PBEsol predicts that Al3Pb in Pm-3m has a highest zone-center phonon frequency of the computed cell of 206.7 1/cm.
In the lab, In (I4/mmm) shows a volume of 26.02 Å³/atom (diffraction). PBEsol gives In in Cmce a cell volume per atom of 28.3 Å3/atom.